Calculated properties

## WSSe in P3̄m1, #164, biaxial ε∥ = -1%, (0001) plane
PBE+D3(BJ) results
lattice parameter a: 3.182 Å
c: 25.00 Å
theoretical density: 8.938 g cm⁻³
average nearest-neighbor distance: 2.446 Å
minimum distance from Se to its nearest neighbors: 2.524 Å
maximum distance from Se to its first-shell neighbors: 2.524 Å

## AgPdTiSi in F4̄3m, #216
PBE results
volume: 15.6 A^3/atom

## otavite (cadmium carbonate), biaxial ε∥ = -3.6%, (101̄0) plane
PBE results
c: 16.03 Å
theoretical density: 4.931 g cm⁻³
average nearest-neighbor distance: 1.493 Å
minimum distance from C to its nearest neighbors: 1.296 Å
maximum distance from C to its first-shell neighbors: 1.297 Å
strain perpendicular to the (101̄0) plane: 3.574 %
measured: unstrained CdCO3 (R-3c): a = 4.92, c = 16.296 Å (X-ray powder diffraction); unstrained CdCO3 (otavite, R-3c): density 5 g/cm³

## GaIn₂P₂As in I4̄m2, #119
LDA results
theoretical direct gap Eg,dir: 0.334 eV

## W₅ZrN₆ in C2/m, #12
PBEsol results
volume: 10.7 A^3/atom

## Co₉Fe₂Mn in P4/mmm, #123
MEAM (force field) results
remark: without LO-TO splitting
maximum zone-center phonon frequency (no LO-TO splitting): 278 cm^-1

## PbSrP in P6̄m2, #187
PBE results
volume: 29.9 A^3/atom

## PbTe (lead telluride) in P6₃/mmc, #194
PET-MAD-S 1.6 (machine-learned potential) results
E_f: -0.50 eV atom⁻¹
measured: PbTe (Fm-3m): formation enthalpy -70.6 kJ/mol, or -0.366 eV per atom (at 298 K)

## TlMo₃Te₃ in P6₃/m, #176, -0.8% [0001] uniaxial strain
PBEsol results
theoretical electronic band gap: 0.00 eV

## V₄Sr₃O₉ in C2, #5
PBE+U results
lattice parameter a: 9.620 Å
unit-cell parameter b: 5.571 Å
c: 8.391 Å
β (conventional cell): 112.9 degrees

## CuBiO2 in P4mm
PBE+D3(BJ) results
elastic stiffness coefficient c13: 41.27 GPa
elastic stiffness coefficient c33: 67.28 GPa
elastic stiffness coefficient c44: 11.18 GPa
Voigt-Reuss-Hill Poisson ratio ν_VRH: 0.358
vL (polycrystal): 3.310 km/s
vt (polycrystal): 1.555 km/s

## InNiPdCu in F4̄3m, #216
PET-OMat-S (machine-learned potential) results
elastic stiffness coefficient c11: 112.2 GPa
elastic stiffness coefficient c12: 148.8 GPa
elastic stiffness coefficient c44: 59.66 GPa

## W₂VNbS₄Se₄ in P6̄m2, #187
PBE+D3(BJ) results
theoretical density: 7.089 g cm⁻³
average nearest-neighbor distance: 2.473 Å
lattice parameter a: 3.255 Å
c: 24.40 Å
average V-site bond length (6 nearest neighbors): 2.373 Å

## Ru₆MoTi in P6̄m2, #187
LDA results
mean density of states in a window of roughly ±0.2 eV centred on EF: 1.257 states/eV per atom

## Cd₃Hg₂S₄Se in R3m, #160, lattice fixed to that of Hg₂Zn₃S₄Se
r2SCAN results
theoretical direct gap Eg,dir: 0.438 eV

## FeGa₃ (iron trigallide) in P4₂/mnm, #136, +2.4% biaxial strain parallel to (001), zero out-of-plane strain
LAK results
conduction-band effective mass: 1.19 mₑ